Simulation summary

Crystal; Space group; Functional; Remark; Result; measured
MnPdAs; F-43m; DFT-r2SCAN; -; "largest atomic moment 4.10 μB; magnetisation 0.92 T; size of the spin polarisation at Fermi level 49 %; lead of parallel spins over the best other order 113 meV per magnetic atom"; -
tetragonal Mn2B; I4/mcm; DFT-r2SCAN; -; "largest atomic moment 2.61 μB; magnetisation 0.03 T; size of the spin polarisation at Fermi level 39 %; lead of parallel spins over the best other order -277 meV per magnetic atom"; -
Mg2ScRuO6; P1; DFT-r2SCAN; -; "largest atomic moment 1.55 μB; magnetisation 0.00 T; lead of parallel spins over the best other order -17 meV per magnetic atom"; -
BaCeTi2O6; P4/mmm, tetragonal; DFT-PBE; -; "largest atomic moment 1.01 μB; magnetisation 0.10 T; size of the spin polarisation at Fermi level 68 %; lead of parallel spins over the best other order 0.0 meV per magnetic atom"; -
NaFeO2 (sodium ferrite); I-42d, tetragonal; r²SCAN+U; -; "largest atomic moment 3.70 μB; magnetisation 0.00 T; lead of parallel spins over the best other order -280.6 meV per magnetic atom"; "NaFeO2 (R-3m): saturation moment per atom = 1.25 μB (in a saturating field, pulsed-field magnetization to 25 T); NaFeO2 (β, Pna21): ordered moment = 4.2 μB (for Fe, 290 K)"
Gd4IrAu3; Im-3m, cubic; DFT-r2SCAN; -; "largest atomic moment 7.14 μB; magnetisation 0.00 T; size of the spin polarisation at Fermi level 0.0 %; lead of parallel spins over the best other order -6 meV per magnetic atom"; -
CuCoMnF6; C2/c, monoclinic; r²SCAN+U; -; "largest atomic moment 4.17 μB; magnetisation 0.77 T; lead of parallel spins over the best other order -47 meV per magnetic atom"; -
NiPt5Ga2; I4/mmm, tetragonal; DFT-r2SCAN; -; "largest atomic moment 0.88 μB; magnetisation 0.13 T; size of the spin polarisation at Fermi level 29 %; lead of parallel spins over the best other order 40 meV per magnetic atom"; -
FrFeSn2O6; P-1, triclinic; r²SCAN+U; -; "largest atomic moment 3.98 μB; magnetisation 0.00 T; lead of parallel spins over the best other order -5.7 meV per magnetic atom"; -
CaCu5-type LaNi5; P6/mmm; DFT-PBEsol; the magnetic order is undecided; "largest atomic moment 0.33 μB; magnetisation 0.18 T; size of the spin polarisation at Fermi level 25 %; lead of parallel spins over the best other order 3 meV per magnetic atom"; -
Be2MnF6; C2/c, monoclinic; r²SCAN+U+rVV10; the magnetic order is undecided; "largest atomic moment 4.12 μB; magnetisation 0.56 T; lead of parallel spins over the best other order 0.0 meV per magnetic atom"; -
Na7Ni12Te6O36; P2, monoclinic; r²SCAN+U; the magnetic order is undecided; "largest atomic moment 1.69 μB; magnetisation 0.19 T; size of the spin polarisation at Fermi level 100 %; lead of parallel spins over the best other order 0.0 meV per magnetic atom"; -
LiOsO4; P2/c, monoclinic; r²SCAN+rVV10; the magnetic order is undecided; "largest atomic moment 0.06 μB; magnetisation 0.01 T; size of the spin polarisation at Fermi level 5 %; lead of parallel spins over the best other order 0.0 meV per magnetic atom"; -
Cr2AsO6; P4_2/mnm, tetragonal; DFT-r2SCAN; -; "largest atomic moment 2.10 μB; magnetisation 0.69 T; size of the spin polarisation at Fermi level 100 %; lead of parallel spins over the best other order 16.8 meV per magnetic atom"; -
ordered Cs0.5K0.5VF3; P6_3/mmc, hexagonal; r²SCAN+U; -; "largest atomic moment 2.25 μB; magnetisation 0.00 T; lead of parallel spins over the best other order -66 meV per magnetic atom"; -
BaMn2CmO6; P4/mmm, tetragonal; DFT-r2SCAN; -; "largest atomic moment 6.63 μB; magnetisation 0.00 T; size of the spin polarisation at Fermi level 100 %; lead of parallel spins over the best other order -8 meV per magnetic atom"; -
O'3-sodium nickel oxide; -; r²SCAN+rVV10; the magnetic order is undecided; "largest atomic moment 0.83 μB; magnetisation 0.30 T; lead of parallel spins over the best other order 0.0 meV per magnetic atom"; ordered moment = 1 μB (monoclinic Jahn-Teller distorted layered structure, powder, for Ni, neutron diffraction)
NaCaFeF6; P-31c, trigonal; r²SCAN+U; the magnetic order is undecided; "largest atomic moment 4.10 μB; magnetisation 0.00 T; lead of parallel spins over the best other order 0.0 meV per magnetic atom"; -
Na2Mn5Ge2O10; C2, monoclinic; r²SCAN+U; the magnetic order is undecided; "largest atomic moment 4.03 μB; lead of parallel spins over the best other order -68 meV per magnetic atom"; -
ordered Sr0.5Ca0.5MnO3; C222_1, orthorhombic; r²SCAN+U; -; "largest atomic moment 2.52 μB; magnetisation 0.00 T; lead of parallel spins over the best other order -42 meV per magnetic atom"; -
NaSrTiRuO6; P-1, triclinic; r²SCAN+U; -; "largest atomic moment 1.42 μB; magnetisation 0.00 T; lead of parallel spins over the best other order -124 meV per magnetic atom"; -
NaCuTiF7; Imma, orthorhombic; DFT-r2SCAN; -; "largest atomic moment 0.76 μB; magnetisation 0.00 T; lead of parallel spins over the best other order -28 meV per magnetic atom"; -
PbCrF4; P4/mbm; r²SCAN+U; the magnetic order is undecided; "largest atomic moment 3.08 μB; magnetisation 0.51 T; lead of parallel spins over the best other order 0.0 meV per magnetic atom"; -
InCrO3; R-3, rhombohedral; r²SCAN+U; the magnetic order is undecided; "largest atomic moment 2.47 μB; magnetisation 0.62 T; lead of parallel spins over the best other order 0.0 meV per magnetic atom"; InCrO3 (Pnma): ordered moment = 2.5 μB (for Cr, 1.5 K, neutron powder diffraction)